DFT results

MS-B86bl gives SiGe (P-6m2, No. 187) a V/N of 21.5 Å3/atom. In experiments on Mg2V2O7 (P-1), the volume is 12.13 Å³/atom (diffraction). HSE06 predicts that Mg2V2O7 (C2/m, No. 12) has a V/N of 12.1 Å3/atom. r2SCAN predicts that WRuIr2 (Ama2) has a V/N of 14.3 Å3/atom. When unstrained BaSi2 (P-3m1) is measured, the volume is 25.20 Å³/atom (diffraction). r2SCAN gives trigonal BaSi2 (P-3m1) (-2.4% uniaxial strain along [0001]) a V/N of 25.1 Å3/atom. As measured, unstrained MgTe (P63mc) has a volume of 32.42 Å³/atom (diffraction). BLYP predicts that wurtzite MgTe (-1% uniaxial strain along [11-20]) has a V/N of 36.1 Å3/atom. When unstrained RuSn2 (I4/mcm) is measured, the volume is 19.37 Å³/atom (diffraction). HISS gives RuSn2 (I4/mcm) (+2% biaxial strain in the (110) plane) a V/N of 19.5 Å3/atom. PBEsol gives B4AsP3 (P-43m, No. 215) a V/N of 12.0 Å3/atom. optB88-vdW predicts that AgCuIn (I4mm, No. 107) has a V/N of 17.5 Å3/atom. PBEsol gives SrCaZr2O6 (Imm2, No. 44) a V/N of 13.3 Å3/atom. optB88-vdW gives ZnCdAt4 (P2221) a V/N of 42.2 Å3/atom. r2SCAN predicts that RuSi (Pnma) has a V/N of 13.5 Å3/atom. optB88-vdW predicts that Ba2ZrSnN4 (I-4, No. 82) has a V/N of 19.8 Å3/atom. PBEsol predicts that Si5C (I-4m2) (+2.25% biaxial strain in the (001) plane) has a V/N of 16.8 Å3/atom. r2SCAN+SOC gives Ta3In (P4/mmm, No. 123) a V/N of 18.7 Å3/atom. HSE06 gives Sr2Pt3Sn (R-3m, No. 166) a V/N of 21.4 Å3/atom. r2SCAN gives SnSi3 (P-6m2, No. 187) (-0.5% uniaxial strain along [0001]) a V/N of 23.4 Å3/atom. LDA gives MgSnSe2 (P-3m1, No. 164) a V/N of 23.2 Å3/atom. r2SCAN gives HfTi2GeO8 (Cmmm, No. 65) a V/N of 10.7 Å3/atom. When AlPO4 (P3121) is measured, the volume is 12.89 Å³/atom (diffraction). PET-OMAD-S (machine-learned potential) predicts that high-cristobalite AlPO4 has a V/N of 17.8 Å3/atom. Stillinger-Weber (force field) gives CdZn4S2Te3 (R3m) a V/N of 25.9 Å3/atom. HISS gives Ru2CoAl3 (P4/mmm) a V/N of 12.4 Å3/atom. r2SCAN gives In3B2AsSb4 (R3m, No. 160) a V/N of 26.8 Å3/atom. PET-OMAD-S (machine-learned potential) gives LuSbO4 (Cmmm) a V/N of 13.0 Å3/atom. OFR2 gives Ti3C2N (P-3m1, No. 164) a V/N of 9.9 Å3/atom. vdW-DF-C09 gives 4H-SnS2 a V/N of 22.3 Å3/atom. PBEsol gives Au4SnIn (Cmmm, No. 65) a V/N of 19.1 Å3/atom. HSE06+D3(BJ) predicts that HfSnS4 (Cm, No. 8) has a V/N of 21.7 Å3/atom. PET-OMAD-S (machine-learned potential) predicts that Pb4S2SeTe (P4mm) (+4.5% uniaxial strain along [100]) has a V/N of 28.9 Å3/atom. PBEsol predicts that MoPt3 (Pmmm, No. 47) has a V/N of 14.9 Å3/atom. LDA predicts that CoCu4In (F-43m) (remark: not the ground state) has a V/N of 12.3 Å3/atom. Stillinger-Weber (force field) predicts that Hg6SeTe5 (Pmm2) has a V/N of 32.7 Å3/atom. r2SCAN+rVV10 gives 1T-SiTe2 (P-3m1, No. 164) a V/N of 27.9 Å3/atom.